magnesium silicide in Fm-3m, no. 225
functional: r2SCAN
volume: 21 Å^3/atom
expt.: volume = 21.22 Å³/atom (diffraction)

Co2PdNi2 in R-3m, no. 166, at 20 GPa
functional: r2SCAN
net magnetic moment μ: 1.1 μ_B/atom

MnTiCl6, two-dimensional crystal, in-plane εxx = εyy = -2.4%
functional: PBE+D2
maximum local spin moment: 4.159 μB

HfSn2SSe5, two-dimensional crystal, in-plane εxx = εyy = -1.5%
functional: PBEsol
mean nearest-neighbour (NN) spacing: 2.629 Å
geometric thickness (center to center of the outermost atoms): 3.326 Å
shortest S nearest-neighbour distance: 2.495 Å
distance from sulfur to the furthest atom in its first coordination sphere: 2.690 Å